SnSiGe2 in P3m1, +2% biaxial strain in the (0001) plane
functional: DFT (LDA)
cell volume per atom: 24.6 Å³/atom

Mn₃Co₄ in R3̄m, No. 166, biaxially strained by -3% in the (0001) plane
functional: PET-OMat-S (machine-learned potential)
cell volume per atom: 9.8 Å³/atom

LiAuSn in P6₃/mmc, No. 194
functional: DFT-PBE
cell volume per atom: 19.9 Å³/atom
measured: volume 19.01 Å³/atom (diffraction)

KCdLuH₆ in P3m1, No. 156
functional: DFT (r2SCAN)
cell volume per atom: 11.1 Å³/atom

RbKRe₄As₄ in C2/m, No. 12, biaxially strained by +1.5% in the (010) plane
functional: DFT (LDA)
cell volume per atom: 21.7 Å³/atom

Ba₂ScNbO₆ in P4/mmm, No. 123, P4/mmm-ordered, unlike-pair fraction 33%
functional: DFT-PBEsol
cell volume per atom: 13.8 Å³/atom

ErP₂ in P6/mmm, No. 191
functional: MACE-MPA-0 (machine-learned potential)
cell volume per atom: 17.7 Å³/atom

Cd2ZnTe3 in Cmc21, +2% biaxial strain in the (010) plane
functional: bond-order (force field)
cell volume per atom: 32.4 Å³/atom